Task: estimate the GGA-PBEsol result for Pt2Al3 (P-3m1).
Answer: volume per atom 15.9 A^3/atom

Q: What does r²SCAN give for KGaGeSeS3 (P1)?
A: The softest optical mode frequency at q = 0 (negative if unstable) is 54.52 cm⁻¹, the ε∞ (isotropic average) is 4.562 and the direction-averaged n(0) is 2.136.

Task: estimate the r²SCAN+D3(BJ) result for TaNO (C2/m).
Answer: calculated VBM–CBM gap 2.65 eV
As measured, it has an optical gap of 2.15 eV (roughly, at an unstated temperature).

Q: What does B1WC give for NaTe (C2/m)?
A: The calculated Eg (direct) is 1.445 eV.

Task: estimate the r²SCAN result for ZrPdIn5 (P4/mmm).
Answer: formation energy per atom -0.34 eV per atom

Task: estimate the HSE06 result for La2Ag3Ga (Cm).
Answer: volume per atom 24.4 A^3/atom

Q: What does DD-RSH-CAM+SOC give for La2HfZrN2O4 (C2)?
A: The calculated Eg (direct) is 4.298 eV.

Q: What does r²SCAN give for Sc3SiC (Pm-3m)?
A: The volumetric mass density is 3.368 g/cm³, the mean nearest-neighbor separation is 2.392 angstrom, the a-axis lattice constant is 4.419 angstrom and the ⟨dNN⟩ (C site, 6-fold coordination) is 2.209 angstrom.

Q: What does LDA give for Ru2Ni (P-3m1) (+1.6% biaxial strain in the (0001) plane)?
A: The average DOS within approximately ±0.2 eV of the Fermi level is 1.440 states/eV per atom and the average vF is 3.526 10⁵ m/s.

Q: What does MACE-MPA-0 (machine-learned potential) give for MgSc2Ru (P4/mmm)?
A: The formation energy per atom is -0.39 eV per atom.

Task: estimate the GGA-PBEsol result for Ir2PtNi (I-4m2) (on the lattice of Ir2CoNi).
Answer: net spin moment 0.00 Bohr magnetons per atom

Q: What does optB88-vdW give for Mg2SSe (R-3m)?
A: The volume per atom is 19.6 A^3/atom.

Q: What does GGA-PBEsol give for VRuNi (P-6m2)?
A: The incompressibility is 261 GPa.

Q: What does r²SCAN give for Ta2Ti3C2N3 (P3m1)?
A: The volume per atom is 10.5 A^3/atom.

Q: What does MACE-MPA-0 (machine-learned potential) give for Ti2Si2O7 (C2/m) (remark: without LO-TO splitting)?
A: The highest-frequency Γ mode without LO–TO splitting is 1125 cm⁻¹.

Task: estimate the PBEsol+U result for TiVSn2O8 (Immm).
Answer: net spin moment 0.08 Bohr magnetons per atom

Task: estimate the HSE06 result for MgHgZn2S4 (P-4m2).
Answer: volumetric mass density 4.557 g/cm³, mean nearest-neighbor separation 2.398 angstrom, a-axis lattice constant 3.954 angstrom, c 11.28 angstrom and ⟨dNN⟩ (S site, 4-fold coordination) 2.430 angstrom

Q: What does HSE06 give for ordered PbS0.8Te0.2 (R-3m) (+1% biaxial strain in the (11-20) plane)?
A: The perpendicular strain ε⊥ along the (11-20) normal is -0.726 %.

Task: estimate the BEEF-vdW result for CaCo2SiGa (I4mm) (on the lattice of CaCo2SiSb).
Answer: average DOS within approximately ±0.2 eV of the Fermi level 0.598 states/eV per atom

Task: estimate the GGA-PBEsol result for GaTlF6 (R-3).
Answer: mean nearest-neighbor separation 1.934 angstrom, a-axis lattice constant 5.183 angstrom, c 14.09 angstrom and ⟨dNN⟩ (Ga site, 6-fold coordination) 1.900 angstrom

Task: estimate the HSEsol result for ZrPdNiSn (F-43m).
Answer: volume per atom 16.2 A^3/atom

Q: What does GGA-PBEsol give for two-layer pseudowollastonite (CaSiO3) (+2% biaxial strain in the (001) plane)?
A: The static dielectric constant κ is 11.4.
In the lab, unstrained CaSiO3 (α, C2/c) shows a static permittivity of 6.82 (ceramic, microwave frequency).

Task: estimate the M06 result for LiZnPO4 (I-4).
Answer: calculated Eg (direct) 7.615 eV

Task: estimate the r²SCAN+rVV10 result for CsCl-type VRu (-1.5% biaxial strain in the (110) plane).
Answer: volume per atom 13.1 A^3/atom
As measured, unstrained VRu (Pm-3m) has a volume of 13.50 Å³/atom (diffraction).

Task: estimate the GGA-PBEsol result for Rb2SCl4I2 (I4/mmm) (remark: doubtful).
Answer: static dielectric constant κ 56.0

Q: What does r²SCAN give for LaNiO2 (P4/mmm) (remark: doubtful)?
A: The net spin moment is 0.23 Bohr magnetons per atom.

Task: estimate the Stillinger-Weber (force field) result for wurtzite ZnS (P6_3mc) (+1.5% shear strain between [0001] and [1-100]).
Answer: total energy per atom referenced to zero strain 0.284 meV/atom and shear stress τ 0.309 GPa

Task: estimate the PET-OMAD-S (machine-learned potential) result for MgZn4Al2 (C2/m) (remark: without LO-TO splitting).
Answer: highest-frequency Γ mode without LO–TO splitting 456 cm⁻¹

Task: estimate the GGA-PBEsol result for BeGePAs (I2_12_12_1).
Answer: volume per atom 18.4 A^3/atom

Q: What does optB88-vdW give for Mg6ZrSn (Amm2) (remark: doubtful: it includes the strain energy of another functional's geometry)?
A: The formation energy per atom is -0.05 eV per atom.

Task: estimate the GGA-PBEsol result for KB2BiO6 (R-3).
Answer: stiffness matrix element C33 52.39 GPa, stiffness matrix element C44 18.64 GPa, νH 0.265, vL (polycrystal) 4.469 km/s, polycrystalline shear wave velocity 2.526 km/s and elastic-constant Debye temperature TD 351.1 K

Task: estimate the G0W0+BSE result for AgAlS2 (P63/mmc).
Answer: index of refraction at 589 nm (excitons included) 2.813
When AgAlS2 (chalcopyrite, I-42d) is measured, the refractive index is 2.3.